{"compound": "zincblende Ge0.5Si0.5", "method": "HSE06", "position of the strongest Raman peak above 50 cm⁻¹ (HSE06) [cm⁻¹]": 423, "HSE06-calculated scattering efficiency S of the strongest Raman band above 50 cm⁻¹ [10⁻⁹ per cm and steradian]": 8603.2, "HSE06 differential Raman cross section per unit volume summed over all non-LO lines above 50 cm⁻¹ [10⁻⁹ per cm and steradian]": 8603.2, "area of the dominant Raman line normalised to that of the whole spectrum, from the HSE06 hybrid functional [%]": 100}
{"compound": "In2OY4 (001) surface", "space_group": "I4/mmm, No. 139", "method": "r2SCAN", "surface energy σ [J/m²]": 0.75}
{"compound": "ordered MgTe0.75S0.25", "space_group": "Pmm2, No. 25", "method": "r2SCAN+rVV10 with independent particles and HSE06's gap, at long wavelengths", "Δn(ω→0) in the IPA": 0.013, "static refractive index in the independent-particle approximation": 2.22}
{"compound": "BiLa3O6", "space_group": "I2_13, No. 199", "method": "r2SCAN", "calculated band gap Eg [eV]": 3.05}
{"compound": "wurtzite lithium chloride", "method": "phonons at Γ and the response to a field (r2SCAN+rVV10)", "static dielectric constant used in AMSET": 4.3, "effective POP energy [meV]": 56}
{"compound": "Ag2AlInTe4", "space_group": "I-4, No. 82", "method": "rev-vdW-DF2", "formation energy per atom [eV atom⁻¹]": -0.26}
{"compound": "Ga4Sb2SnTe", "space_group": "I-4, No. 82", "method": "HSE06", "calculated Eg^dir [eV]": 0.70}
{"compound": "Nb2Si2W", "space_group": "P4/mbm, No. 127", "method": "r2SCAN", "density ρ [g/cm^3]": 9.26, "ΔE vs. competing phases [meV/atom]": 27, "cohesion energy [eV atom⁻¹]": 6.56, "N(EF) [per eV per atom]": 0.51}
{"compound": "Hf4N8Sc3", "space_group": "C2/m, No. 12", "method": "r2SCAN", "formation energy per atom [eV atom⁻¹]": -1.96}
{"compound": "CoCu2O5Si", "space_group": "P2_1, No. 4", "method": "r2SCAN+U", "shear modulus [GPa]": 40, "E-modulus [GPa]": 109}
{"compound": "Y2SiCl2", "space_group": "R-3m", "method": "r2SCAN+D4", "density ρ [g/cm^3]": 3.47, "ΔE vs. competing phases [meV/atom]": -14}
{"compound": "In2Ge2O7", "space_group": "Fd-3m", "method": "r2SCAN", "In s-orbital character of the CBM [%]": 52.9}
{"compound": "Rb3BiO3", "space_group": "P213", "system": "(110) surface", "method": "r2SCAN", "ionization energy [eV]": 3.88}
{"compound": "Y3CTe", "space_group": "Cmcm", "system": "(011) surface", "method": "r2SCAN", "work function Φ [eV]": 3.05}
{"compound": "Fe6AlGe", "space_group": "P4/mmm", "system": "(111) surface", "method": "r2SCAN", "surface energy σ [J/m²]": 2.07}
{"compound": "Al5O12Sc3", "space_group": "Ia-3d, No. 230", "method": "r2SCAN0", "cell volume per atom [Å3/atom]": 9.8}
{"compound": "CdAs2", "space_group": "Pna21", "method": "r2SCAN+rVV10", "magnetic moment per atom [μ_B/atom]": 0.00}
{"compound": "Cu2Ga2Te3Se", "space_group": "C2", "method": "r2SCAN+rVV10", "max. principal κL (300 K, BTE, r2SCAN) [W m-1 K-1]": 10.29}
{"compound": "AsVZr", "space_group": "Pnma, No. 62", "method": "r2SCAN", "largest atomic magnetic moment [Bohr magnetons]": 1.12, "magnetic polarization J [T]": 0.00, "magnitude of the spin polarisation P at the Fermi energy [%]": 0.00, "energy gain of the FM state over the most stable alternative spin configuration [meV per magnetic atom]": -18}
{"compound": "GeY2", "space_group": "Cmcm, No. 63", "method": "r2SCAN", "cell volume per atom [Å3/atom]": 26.6}
{"compound": "iron orthogermanate", "space_group": "Fd-3m, No. 227", "method": "r2SCAN, with HSE06's ε∞", "low-frequency dielectric constant": 11.5}
{"compound": "ZnBeTe2", "space_group": "I-42d", "system": "carriers: electrons", "method": "PBEsol, with HSE06's band energies", "acoustic phonon contribution to electron resistivity (to the nearest 5%) [%]": 10, "DOS effective mass m*d of electrons with HSE06 band energies [m0]": 0.71}
{"compound": "YFeAl", "space_group": "P-62m", "method": "Meep, on r2SCAN", "wire-grid PER at 365 nm [dB]": 26.4, "wire-grid polarizer transmittance at 365 nm [%]": 67}
{"compound": "BNd2Pd4Rh2", "space_group": "P4/mmm, No. 123", "method": "r2SCAN", "remark": "4f moments left out", "magnetic moment per atom [μ_B/atom]": 0.00}
{"compound": "Bi3O7Sb", "space_group": "P-1, No. 2", "method": "strained cells' stresses (r2SCAN)", "longitudinal modulus used as AMSET input [GPa]": 144}
{"compound": "Sm2AlGe6", "space_group": "C2/m", "method": "r2SCAN", "unscreened plasma frequency ωp from the r²SCAN functional [eV]": 3.09, "r2SCAN resistivity of a square wire of width 8 nm at 300 K [uOhm cm]": 62.8, "phonon contribution to the resistivity at 77 K (Ziman formula, r2SCAN meta-GGA) [uOhm cm]": 7.21, "Drude momentum relaxation time at T = 300 K calculated with r²SCAN [fs]": 12.2, "temperature coefficient of the phonon-limited resistivity at 300 K in r2SCAN [% per K]": 0.358, "ratio of the largest to the smallest principal resistivity": 3.26}
{"compound": "Ge3Ti3V2 (0001) surface", "space_group": "P6_3/mcm, No. 193", "method": "r2SCAN", "surface energy σ [J/m²]": 1.94}
{"compound": "cesium telluride", "space_group": "Pnma, No. 62", "method": "HSEsol, of the electrons alone, at long wavelengths", "birefringence magnitude": 0.020, "optical index n": 1.962}
{"compound": "Ta4N5", "space_group": "I4/m", "system": "(001) surface", "method": "PBEsol", "surface energy σ [J/m²]": 1.60}
{"compound": "beta-PbO", "space_group": "Pbcm", "measured": "volume 19.22 Å³/atom (diffraction)", "method": "HSE06+D3", "cell volume per atom [Å3/atom]": 18.5}
{"compound": "Bi4Mg5Nd", "space_group": "P-3m1, No. 164", "method": "r2SCAN", "shear modulus [GPa]": 17, "E-modulus [GPa]": 45}
{"compound": "CsPt2S3", "space_group": "R-3m, No. 166", "method": "HSE06", "calculated Eg^dir [eV]": 2.21}